DFT results

CdSiCS (11-20) (P3m1, No. 156), 6.7 Å thick film
functional: GGA-PBEsol
ionization energy: 4.88 eV

ordered W0.5Mo0.5S0.25Se1.75 (P3m1, No. 156), neutral S on the W site (S_W) (site 2 of 2), cell size N_atoms = 36
functional: GFN1-xTB (tight binding)
calculated E_gap (HOMO-LUMO): 0.000 eV

MgSiN2 (11-20) (P3m1, No. 156), 6.2 Å thick film
functional: r²SCAN
remark: doubtful: it includes the strain energy of another functional's geometry
γ_surf: 1.12 J m⁻²

SnCu2Mg (P63/mmc, No. 194), Pb-for-Sn substitution (Pb_Sn), 1 out of 6
functional: GGA-PBE
substitution energy: 0.59 eV

theta-Al2O3 (C2/m), (001) surface, 10.9 Å film
functional: SCAN
remark: doubtful: it includes the strain energy of another functional's geometry
γ_surf: 1.75 J m⁻²
expt.: Al2O3 (phase not stated): mean surface energy = 0.905 J/m² (face)

AlScSb2 (R3m, No. 160)
functional: HSE06
calculated largest spacing between adjacent energy levels near the Fermi level: 1.573 eV
calculated E_gap (HOMO-LUMO): 1.573 eV

TaGa3 (I4/mmm)
functional: GGA-PBEsol
a: 3.792 Å
c-axis length: 8.659 Å
expt.: a = 3.796, c = 8.704 Å (D022)

NiCoSi4 (I41/amd, No. 141)
functional: GGA-PBEsol
average volume per atom: 12.7 Å³/atom

SnS2 (001) (Fd-3m, No. 227), 10.6 Å thick film
functional: GGA-PBE
E_vac − E_CBM: 5.15 eV
expt.: SnS2 (2H polytype, hexagonal layered, P-3m1): electron affinity = 4.16 eV (single crystal, (001) face, 300 K, IPES and XPS secondary electron cut-off)

ZnCdBeSe3 (P3m1, No. 156)
functional: r²SCAN
a: 3.979 Å
c-axis length: 9.960 Å
ρ: 5.151 g/cc
⟨dNN⟩: 2.375 Å
smallest interatomic separation: 2.211 Å

TiMnS2Br2 (Pmm2, No. 25), sheet, 1L nanosheet
functional: rev-vdW-DF2
remark: doubtful
vacuum work function: 5.82 eV

L21 SnCo2Ti, neutral Sn on the Co site (Sn_Co), supercell size: 32 atoms, reference: pure elements
functional: r²SCAN+rVV10
remark: doubtful: it includes the strain energy of another functional's geometry
E_form: 4.07 eV